WO2Br2 (#51), isolated sheet, 1 layer
functional: PBE
remark: doubtful: it includes the strain energy of another functional's geometry
E_form: -1.57 eV atom⁻¹

CsCl-type CsH (Pm-3m), (110) surface, 21.8 Å film
functional: r2SCAN
remark: doubtful: it includes the strain energy of another functional's geometry
surface energy σ: 0.20 J m-2

CdPbSe2 (#31)
functional: PBEsol
mean atomic volume: 26.2 Å³/atom

TiPbBa2O6 (#8), Va_Ba^0, 30-atom cell, from the pure elements
functional: PBE
defect formation enthalpy ΔH_f: 8.39 eV

Al4CoIr (#123)
functional: PBEsol
unit cell dimension a: 4.176 Å
lattice parameter c: 5.421 Å

TiGe2O6 (C2), (001) surface, 17.3 Å film
functional: revPBE
electron affinity (EA): 4.48 eV

beta-PbO (#57)
functional: GLLB-SC
electron effective mass m*: 0.37 m_0

In2Ga3As3Sb2 (P1), Si substituting for Sb (next to 1 Ga and 3 In), 1 in 6
functional: SevenNet-l3i5 (machine-learned potential)
substitution energy E_sub: 0.39 eV

wurtzite CdSe, (10-10) slab, 18.6 Å film
functional: HSE06@PBE
E_vac − E_VBM: 6.20 eV
experimental value: CdSe (wurtzite, P63mc): ionisation energy 6.5 eV

NbTiSi4 (#22), (110) slab, 4.1 Å film
functional: PBEsol
vacuum work function: 4.19 eV

β-Sn3N4 (#176), (0001) slab, 3.4 Å film
functional: r2SCAN
E_vac − E_VBM: 6.32 eV
experimental value: Sn3N4 (Fd-3m): ionisation energy 5.9 eV (film)

TaRu (R-3m), (11-20) surface, 8.7 Å film
functional: r2SCAN
vacuum work function: 3.99 eV